{"compound": "C₆H₁₄N₄O₄Te₂", "space_group": "P1̄", "system": "at 0.5 GPa", "method": "rVV10", "mean atomic volume [A^3/atom]": 11.2}
{"compound": "Ba₂Pd₃O₅", "space_group": "Cmmm", "system": "at 15 GPa", "method": "DFT-HSE06", "remark": "doubtful", "computed band gap E_g [eV]": 0.70}
{"compound": "In2GaBP4", "space_group": "I-42m", "method": "DFT-PBEsol", "bulk modulus B [GPa]": 87}
{"compound": "SrCd₅P₄", "space_group": "P3̄m1", "method": "optB86b-vdW", "computed band gap E_g [eV]": 0.00}
{"compound": "C₈H₆N₂O₂Se₄", "space_group": "P1̄", "system": "on the lattice of C8H6N2O2S4", "method": "r²SCAN+D3(BJ)", "directionally averaged hole effective mass (harmonic mean) [m_0]": 0.409}
{"compound": "Ir₃Pb₄", "space_group": "R3̄m", "method": "DFT-PBEsol", "mean atomic volume [A^3/atom]": 22.2}
{"compound": "cubic perovskite BaMoO₃", "measured": "formation enthalpy -1228 kJ/mol (cubic perovskite, powder, 298.15 K, oxygen bomb calorimetry)", "method": "DFT-HSE06", "formation enthalpy [eV/atom]": -2.35}
{"compound": "Mn₂Zr₂CSi₂", "space_group": "I4/mmm", "method": "PET-OMat-S (machine-learned potential)", "mean atomic volume [A^3/atom]": 14.0}
{"compound": "Cu9InSn2", "space_group": "P-6m2", "system": "on the lattice of Ag9InSn2", "method": "DFT-r2SCAN", "N(E) within ~0.4 eV of E_F [states/eV per atom]": 0.337}
{"compound": "FeTeCl₇", "space_group": "P1", "method": "DFT (LDA)", "maximum site-projected spin moment [μ_B]": 3.579}
{"compound": "K₂NaGeOF₅", "space_group": "I4mm", "system": "+1.5% biaxial strain in the (110) plane", "method": "DFT-HSE06", "computed band gap E_g [eV]": 5.30}
{"compound": "Ti₂O", "space_group": "P4₂/mnm", "method": "DFT-PBEsol", "computed band gap E_g [eV]": 0.00}